Calculated properties

When SnIn2MgO6 (P-6m2, hexagonal) is calculated with r2SCAN (remark: doubtful: it includes the strain energy of another functional's geometry), the E_f is -1.9 eV per atom. When alpha-lithium aluminium oxide (under 3 GPa pressure) is calculated with HSE06@PBE, the calculated smallest valence-to-conduction band gap at the same k-point is 8.337 eV. When hafnium(IV) silicate (P-3m1, trigonal) is calculated with TPSS, the harmonic mean of the directional hole effective masses is 1.368 m_0. We ran PBEsol on YIn2N3 (C2/c) (-3% biaxial strain in the (001) plane) and found that its mean atomic volume is 13 Å³ per atom. We ran PBE on Si2TaGeO8 (Pmm2, orthorhombic) (remark: doubtful: it includes the strain energy of another functional's geometry) and found that its E_f is -2.1 eV per atom. When ordered HgS0.5Te0.5 (P3m1, trigonal) is calculated with r2SCAN, the mean atomic volume is 31 Å³ per atom. When a 2D slab of ordered Zr0.5Ti1.5Te2P (+4.5% equibiaxial in-plane strain) is calculated with PBEsol, the average nearest-neighbor distance is 2.638 angstrom, the vertical height h between the lowest and highest atoms is 6.190 angstrom, the distance from titanium to the closest atom in its first coordination shell is 2.490 angstrom and the d_max from Ti to its first coordination shell is 2.824 angstrom. We ran PBEsol on GeSi2O6 (C222, orthorhombic) (under uniaxial strain of +1% in the [100] direction, other dimensions fixed) (remark: doubtful) and found that its harmonic mean of the directional hole effective masses is 2.813 m_0. When Nb2HfCN2 (P3m1, trigonal) is calculated with SevenNet-0 (machine-learned potential), the E_f is -1.1 eV per atom. We ran SCAN on Si2GeSn (R3m) (+4.5% shear strain between [11-20] and [0001]) and found that its D(E) averaged from about 0.2 eV below to about 0.2 eV above EF is 0.041 states/eV per atom. We ran HSE06@PBE on ZrHf2Sr3O9 (P4/mmm, tetragonal) ((001) biaxial strain, ε∥ = +3%, ε⊥ = 0) and found that its calculated band gap Eg is 5.2 eV. When ordered SnS0.5Se0.5 (Pmn2_1, orthorhombic) is calculated with rVV10, the calculated smallest valence-to-conduction band gap at the same k-point is 0.976 eV. When NiFe4Mn3 (C2/m, monoclinic) is calculated with PBE (remark: doubtful: it includes the strain energy of another functional's geometry), the E_f is 0.1 eV per atom. When FeCoNi2B4 (Pm) is calculated with PBEsol, the mean atomic volume is 8 Å³ per atom. When ordered Mg0.5Zn0.5O (Pmn2_1, orthorhombic) is calculated with HSE06, the calculated band gap Eg is 3.5 eV. As measured, Mg0.5Zn0.5O (alloy, P63mc) has a band gap of 4.5 eV (film). When a 2D slab of ScGeSbTe4 is calculated with HSE06 (remark: doubtful: the step to a band edge, which was taken from another method's bands, may not hold here), the CBM depth below vacuum is 4.4 eV.